Simulation summary

Ag₅V₂O₈ (No. 81) was studied in DFT-r2SCAN, where its maximum on-site magnetic moment equals 0.19 μB, its magnetic polarization J equals 0.05 T, its absolute DOS spin polarization at EF equals 59 % and its E(lowest non-FM order) − E(FM) equals 7 meV per magnetic atom.
HgMnTe₃O₁₂ (No. 148) was studied in r2SCAN+U, where its maximum on-site magnetic moment equals 2.71 μB, its magnetic polarization J equals 0.00 T and its E(lowest non-FM order) − E(FM) equals -2 meV per magnetic atom.
Within r2SCAN+rVV10, CaCN₂ (No. 166) is found to have an E_f of -1.06 eV/atom. Experiment gives it a formation enthalpy of -352 kJ/mol (298 K).
Within DFT-r2SCAN, ZrRhGe (No. 62) (elements: metals) is found to have an energy cost of the most favourable interchange of two atoms of different species of 2.32 eV.
Within HSE06, as a correction to r2SCAN, the (100) surface plane of Sr₅LaAlHf₃Ge₂O₁₈ (No. 5) (against: GaN) (remark: about 1.2 eV less on a face of like energy) is found to have an IP (HSE06) of 7.43 eV and an electron affinity (EA) from the HSE06 hybrid functional of 1.05 eV.
Within r2SCAN+rVV10, GdSc₂₂CrTe₁₂Se₂₄ (No. 25) (remark: the magnetic order is undecided) is found to have a magnetization M of 0.07 μ_B/atom.
Within DFT-r2SCAN, the (120) surface plane of Ga₃TcN₄ (No. 31) is found to have a specific surface energy of 1.26 J/m².
Within DFT-r2SCAN, CsTi₆Mo₃C₆O₆ (No. 189) is found to have an average volume per atom of 13.1 Å³ per atom.
Within DFT-r2SCAN, YCuTh₂O₅Se (No. 129) is found to have an average volume per atom of 15.4 Å³ per atom.
A neutral iridium monovacancy (V_Ir) in Ir₂Ga (No. 51) (under iridium-rich conditions) was studied in DFT-r2SCAN, where its formation energy equals 0.80 eV.
Tl₅Bi₃O (No. 140) was studied in r2SCAN+rVV10, where its calculated electronic band gap equals 0.00 eV.
Within DFT-HSE06, CsIr(SO4)2 (R-3) is found to have a magnetization M of 0.00 μ_B/atom.
YFe₁₁Si (No. 129) was studied in DFT-PBEsol, where its modulus of rigidity (G) equals 87 GPa and its elastic modulus equals 219 GPa.
Within r2SCAN+rVV10, Rb₂MgSiTe₂Se₂ (No. 18) is found to have a mass density of 4.23 g/cc, a decomposition energy (negative if stable) of 23 meV/atom and a cohesive energy of the solid of 3.38 eV/atom.
Within HSE06 with spin-orbit coupling where it matters, over all directions, Cd₂BeTe₃ (No. 36) (carriers: electrons) is found to have an electron effective mass m* of 0.15 m_e.
Within r2SCAN+rVV10, W₃SbSe₅ (No. 8) is found to have a K0 of 48 GPa.
Within r2SCAN+rVV10, ordered Cd₀.₅Zn₀.₅O (No. 33) is found to have a calculated min. direct gap of 0.43 eV.
Within DFT-r2SCAN, the (101̄0) surface plane of C14 Laves phase KAu₂ is found to have a specific surface energy of 0.43 J/m².
Ac₅Ni₂Pd₂In (No. 10) was studied in DFT-r2SCAN, where its E_f equals -0.49 eV/atom.
Within r2SCAN+U, MnAl₄Cr₃O₁₂ (No. 2) is found to have a mass density of 4.62 g/cc and a decomposition energy (negative if stable) of 33 meV/atom.
Y3Bi2Se (P-3m1) was studied in r2SCAN+rVV10, where its E_f equals -1.42 eV/atom.
Within r2SCAN+U, a neutral Mo vacancy in Sc3MoO7 (C2221) is found to have a total magnetic moment change ΔM upon vacancy formation of -6 μB.
Within DFT-r2SCAN, AcGaO₃ (No. 74) is found to have a mass density of 9.30 g/cc, a decomposition energy (negative if stable) of -46 meV/atom and a cohesive energy of the solid of 5.94 eV/atom.
A neutral arsenic monovacancy (v_As) in V₃As₂O₉ (No. 100) (under arsenic-rich conditions) was studied in r2SCAN+U, where its formation energy equals 2.23 eV.
Within HSE06+D3, LiCuMgGeS₄ (No. 82) is found to have an E_f of -0.96 eV/atom.
Within DFT-r2SCAN, Cr2GeO6 (Cmmm) (remark: the magnetic order is undecided) is found to have a maximum on-site magnetic moment of 1.82 μB, a magnetic polarization J of 0.55 T, an absolute DOS spin polarization at EF of 100 % and an E(lowest non-FM order) − E(FM) of 0.0 meV per magnetic atom.
Within r2SCAN+rVV10, Zn₄B₆O₁₃ (No. 217) is found to have a K0 of 205 GPa. Experiment gives it a bulk modulus of 196 GPa (from ultrasonic elastic constants).
Within HSEsol, LiP₃H₂ (No. 178) is found to have a magnetization M of 0.00 μ_B/atom.
Within r2SCAN with the RPA's correction, a neutral Pt vacancy in MgPt7 (Fm-3m) is found to have a RPA-corrected E_f(V_Pt) of 1.42 eV.
YbPd₂Sn (No. 225) was studied in DFT-r2SCAN, where its E_f equals -0.80 eV/atom.
The (100) surface plane of zircon LuVO₄ was studied in the study of adsorption in HSE06+D4 (starting from r2SCAN's structures), where its E_ads(H) from HSE06+D4 equals -0.30 eV.
zircon ScVO₄ (ion: H, by: interstitial, directions: 1) was studied in r2SCAN (on a learned potential's structures, which DFT didn't relax again where its forces were small, with any size correction from that potential's own relaxations), where its diffusion barrier of interstitial hydrogen along the most favourable path equals 0.42 eV.